DFT results

At the r2SCAN level, EuCu2Ge2 in I4/mmm shows a volume per atom of 17.7 Å³ per atom.

According to r2SCAN+U, TcNiAc2O6 in P21/c has a volume per atom of 12.9 Å³ per atom.

According to r2SCAN, Fe2MnBa3O9 in P-3m1 has a volume per atom of 12.8 Å³ per atom.

At the r2SCAN level, CaZn2As2 in P-3m1 shows a volume per atom of 20.8 Å³ per atom. Experimentally, CaZn2As2 (P-3m1) has a volume of 21.03 Å³/atom (diffraction).

At the HSE06 level, A-type La2O3 shows a volume per atom of 16.3 Å³ per atom. Experiment gives La2O3 (Ia-3) a volume of 18.62 Å³/atom (diffraction).

According to r2SCAN, PtUAs in P63/mmc has a volume per atom of 21.1 Å³ per atom.

At the PBE level, PrSF in P4/nmm shows a volume per atom of 18.7 Å³ per atom. Experiment gives it a volume of 18.13 Å³/atom (diffraction).

At the r2SCAN+U level, Cr3InCa2O8 in R-3m shows a volume per atom of 12.3 Å³ per atom.